First-principles data

Within HSE03, orthorhombic Ga₂InN₃ [Immm] is found to have a calculated bandgap energy of 1.6 eV.
Within PET-OMAD-S (machine-learned potential), cubic NaLiSiH₆ [F-43m] (+1% uniaxial strain along [111]) is found to have a min. optical phonon freq. at Γ (imag. as negative) of -152.4 1/cm.
Within PBEsol, hexagonal LaRe₃Si₂ [P6/mmm] (+1% biaxial strain in the (0001) plane) is found to have an average volume per atom of 17 Å³/atom.
Co2GeSi [P21] (+1.5% shear strain between [010] and [001]) was studied in PBE, where its calculated bandgap energy equals 0.0 eV.
Within GFN1-xTB (tight binding), GeSiC2 [P-6m2] (at 8 GPa) is found to have a calculated bandgap energy of 0.3 eV.
Within PBE, CuCd2GaS4 [I-42m] (-3.6% biaxial strain in the (100) plane, other dimensions held) (remark: doubtful) is found to have a min. S–1NN distance of 2.286 Å.
Within PW91, trigonal ordered Sn₀.₂Si₀.₈C [P3m1] (+2.25% shear strain between [1-100] and [11-20]) is found to have a calculated smallest valence-to-conduction band gap at the same k-point of 2.480 eV.
Within PBEsol+D3(BJ), rocksalt lithium hydride (-1.6% uniaxial strain along [111]) (remark: without LO-TO splitting) is found to have a highest optical phonon frequency at Γ of 715 1/cm. Measurements on unstrained LiH (Fm-3m) find a highest zone-centre phonon of 592.4 cm⁻¹.
Within PBEsol, tetragonal TaNbO₅ [I4mm] is found to have an average volume per atom of 19 Å³/atom.
Within HSE06@PBE, orthorhombic Ga₅AlP₃As₃ [Pmm2] (+1% uniaxial strain along [001]) is found to have a calculated smallest valence-to-conduction band gap at the same k-point of 2.092 eV.
Within PBE, GaAlNP [Pmm2] (+0.5% uniaxial strain along [100]) is found to have a Fermi-level density of states of 0.022 states/eV per atom, a strain energy Es of 0.203 meV/atom and an applied uniaxial stress (σ > 0 for tension) of 0.927 GPa.
rhombohedral lithium gallium telluride [R3m] was studied in MACE-MPA-0 (machine-learned potential), where its c44 equals 9.59 GPa.
Within PET-MAD-S 1.6 (machine-learned potential), antiperovskite Sr₃SnO (-1% uniaxial strain along [110]) is found to have a min. optical phonon freq. at Γ (imag. as negative) of 88.03 1/cm.
hexagonal In₂GaAlO₆ [P-6m2] (+2% biaxial strain in the (0001) plane, other dimensions held) was studied in PBE, where its strain energy Es equals 11.13 meV/atom and its mean biaxial stress (tension positive) equals 7.289 GPa.
orthorhombic Hf₂ZrNbO₈ [Pmm2] was studied in rSCAN (remark: doubtful: it includes the strain energy of another functional's geometry), where its formation enthalpy equals -3.5 eV/atom.
Within SevenNet-0 (machine-learned potential), trigonal MgCd₃Zn₂O₆ [P3m1] (remark: without LO-TO splitting) is found to have a highest optical phonon frequency at Γ of 548 1/cm.
cubic ScHfFe₄ [F-43m] was studied in PBEsol, where its electronic DOS in a window of about ±0.2 eV centered on the Fermi energy equals 0.798 states/eV per atom, its spin polarization P close to the Fermi level equals 19.50 % and its maximum atom-resolved spin moment equals 1.662 Bohr magnetons.
Within PBE+D3, rhombohedral K₄HgAs₂ [R-3m] is found to have a harmonic average of the effective mass of holes over crystal directions of 1.752 m0.
cubic NbCoPb [F-43m] (+4.5% biaxial strain in the (110) plane) was studied in PBE, where its min. optical phonon freq. at Γ (imag. as negative) equals 141.1 1/cm.
Within PBEsol, fluorite titania [Fm-3m] is found to have a formation enthalpy of -3.0 eV/atom. In the lab, TiO2 (tetragonal) shows a formation enthalpy of -945.4 kJ/mol (298 K).
Within PBEsol, TiTaRu2 [P4/mmm] (at 2 GPa) is found to have an average volume per atom of 15 Å³/atom.
Within PBE+D3(BJ), matlockite-type bismuthyl iodide is found to have a min. optical phonon freq. at Γ (imag. as negative) of 51.78 1/cm, an orientationally averaged electronic relative permittivity εr,∞ of 7.933 and a n∞ (orientational average) of 2.817.
trigonal ScInGa₂O₆ [P-3m1] (+4.5% shear strain between [0001] and [1-100]) was studied in PBE, where its electron effective mass equals 0.28 m0.
orthorhombic HfZr₂SiO₈ [Pmmm] was studied in SevenNet-l3i5 (machine-learned potential) (remark: without LO-TO splitting), where its highest optical phonon frequency at Γ equals 860 1/cm.
Within PBEsol, trigonal V₂NbN₃ [P-3m1] (on the lattice of Ti2NbN3) is found to have an average nearest-neighbor distance of 2.114 Å and an average of the 6 shortest interatomic distances from the V site of 2.096 Å.
cubic ordered Mg₀.₇₅Zn₀.₂₅O [Pm-3m] was studied in revPBE+U, where its average volume per atom equals 10 Å³/atom.
Within revPBE, ZrSi2 [Cmcm] (+0.5% biaxial strain in the (001) plane) is found to have an electronic DOS in a window of about ±0.2 eV centered on the Fermi energy of 0.228 states/eV per atom.
spinel-type Fe₂AlO₄ (+1.5% biaxial strain in the (111) plane, other dimensions held) was studied in PBEsol, where its calculated bandgap energy equals 0.0 eV.
Within LDA, MnP-type nickel monosilicide [Pnma] (+3.38% shear strain between [100] and [010]) is found to have an electronic DOS in a window of about ±0.2 eV centered on the Fermi energy of 0.291 states/eV per atom.
tetragonal Ti₂V₂Pt₄B₇ [I4/mmm] was studied in PBE, where its lattice parameter along the a axis equals 11.39 Å and its c-axis length equals 5.145 Å.
Within r2SCAN, orthorhombic TiVMn₂B₂ [Fmm2] is found to have a net magnetization of 0.5 μ_B/atom.
Within PET-MAD-S 1.6 (machine-learned potential), trigonal InGa₃As₂Sb₂ [P3m1] (+0.8% biaxial strain in the (0001) plane) is found to have an average volume per atom of 28 Å³/atom.